Simulation summary

CaPbP2Se6 (P21) by r²SCAN+rVV10 → net spin moment 0.00 Bohr magnetons per atom
Ni₆P (Pmmn) by DFT (PBE) → net spin moment 0.00 Bohr magnetons per atom
Pd5TlAs (P4/mmm) by r2SCAN meta-GGA → mass density 11.66 g/cc, energy above the lowest-energy combination of other phases -57 meV/atom, cohesive energy Ec 4.01 eV/atom, D(EF) 0.15 per eV per atom
olivine-type NaLuSiO₄ by HSE06 hybrid DFT → calculated band gap Eg 6.08 eV
LiMgMnH₆ (I4̄m2) by r2SCAN meta-GGA → atomic volume 7.8 Å3/atom
fcc LaH₃ by r2SCAN meta-GGA → mass density 5.45 g/cc, energy above the lowest-energy combination of other phases -29 meV/atom, cohesive energy Ec 3.41 eV/atom; vs measured: density 5.36 g/cm³ (cubic, 298 K)
MgZr2N (Cmcm) by r²SCAN+rVV10 → atomic volume 17.4 Å3/atom
LaTa2O6 (Pmma) by r2SCAN meta-GGA (remark: the magnetic order is undecided) → net spin moment 0.03 Bohr magnetons per atom
CoMnF6 (P-1) by r²SCAN+U → maximum on-site magnetic moment 3.23 Bohr magnetons, magnetic polarization J 0.00 T, energy gain of the FM state over the most stable alternative spin configuration -86 meV per magnetic atom
Ni₄BH₃ (C2/m) by r2SCAN meta-GGA → mass density 7.47 g/cc, cohesive energy Ec 4.00 eV/atom, D(EF) 0.291 per eV per atom
gamma-In₂S₃ (P3̄m1) by the RPA on formation and cohesion (on PBEsol's orbitals) (remark: from fcc In) → compound formation energy from RPA total energies -0.67 eV/atom; vs measured: In2S3 (I41/amd): formation enthalpy -82.8 kcal/mol (Knudsen mass spectrometry)
CuSnF₆ (P1̄) by r2SCAN meta-GGA → mass density 4.68 g/cc, energy above the lowest-energy combination of other phases -50 meV/atom, cohesive energy Ec 3.93 eV/atom
Tc₂MnSn (Fm3̄m) by r2SCAN meta-GGA → net spin moment 0.32 Bohr magnetons per atom
beta-Ca₃Al₂N₄ by r2SCAN meta-GGA → mass density 3.21 g/cc, energy above the lowest-energy combination of other phases -10 meV/atom, cohesive energy Ec 4.96 eV/atom; vs measured: Ca3Al2N4 (monoclinic, second polymorph): density 3.166 g/cm³ (single crystal, calculated from X-ray cell)
TlBa₂NbO₆ (Fm3̄m) by r2SCAN meta-GGA → atomic volume 15.0 Å3/atom
CuSi2N3 (Cmc21) by r²SCANh → calculated lowest direct bandgap 3.31 eV, mass density 4.54 g/cc
CoNiSn (P6₃/mmc) by r2SCAN meta-GGA → maximum on-site magnetic moment 1.66 Bohr magnetons, magnetic polarization J 0.00 T, unsigned degree of spin polarisation at EF 0.0 %, energy gain of the FM state over the most stable alternative spin configuration -54 meV per magnetic atom
CuCoO₂ (C2/m) by r²SCAN+U → atomic volume 9.9 Å3/atom; vs measured: CuCoO2 (R-3m): volume 10.05 Å³/atom (diffraction)
Co4Ni (P4/mmm) by r2SCAN meta-GGA → bulk elastic modulus 208 GPa
NbMnCo (Cmcm) by r2SCAN meta-GGA (remark: the magnetic order is undecided) → maximum on-site magnetic moment 2.80 Bohr magnetons, magnetic polarization J 0.22 T, unsigned degree of spin polarisation at EF 2 %, energy gain of the FM state over the most stable alternative spin configuration -44 meV per magnetic atom
K₃As (P6₃/mmc) by r²SCAN+rVV10 → mass density 2.19 g/cc, energy above the lowest-energy combination of other phases -95 meV/atom, cohesive energy Ec 1.93 eV/atom; vs measured: density 2.14 g/cm³ (hexagonal, calculated density)
PbGe₂F₁₀ (P1̄) by r2SCAN meta-GGA → formation enthalpy -2.62 eV/atom
corundum-type Mg₄Ta₂O₉ by HSE06 hybrid DFT → formation enthalpy -2.93 eV/atom
Ra5Te4Se (I4/m) by r²SCAN+rVV10 → atomic volume 45.4 Å3/atom
Li2AgLuCl6 (P-31c) by HSE06 hybrid DFT → calculated lowest direct bandgap 5.41 eV
KVMoO₆ (Pnma) by r2SCAN meta-GGA → calculated band gap Eg 3.00 eV
CoFeO2(OH)2 (Pm) by r²SCAN+U → atomic volume 7.7 Å3/atom
IrSeI (Pnma) by rev-vdW-DF2 → atomic volume 23.7 Å3/atom
Tl₂PbTe₂ (R3̄m) by r²SCAN+rVV10 → atomic volume 34.9 Å3/atom
ThSnF₆ (P3) by r2SCAN meta-GGA → formation enthalpy -3.63 eV/atom
Pb₂HfO₄ (Aea2) by r²SCAN+rVV10 → atomic volume 15.6 Å3/atom
Au₂TlP₂ (Cmcm) by r²SCAN+rVV10 → mass density 10.50 g/cc, energy above the lowest-energy combination of other phases -72 meV/atom, cohesive energy Ec 3.59 eV/atom, D(EF) 0.28 per eV per atom